Experimentally, Na2S (Fm-3m) has a volume of 23.39 Å³/atom (diffraction). GGA-PBE predicts that antifluorite Na2S has a volume per atom of 24 Å3/atom. Measurements on Ni2Ga3 (P-3m1) find a volume of 13.89 Å³/atom (diffraction). GGA-PBEsol predicts that Ni2Ga3 (#164) has a volume per atom of 13 Å3/atom.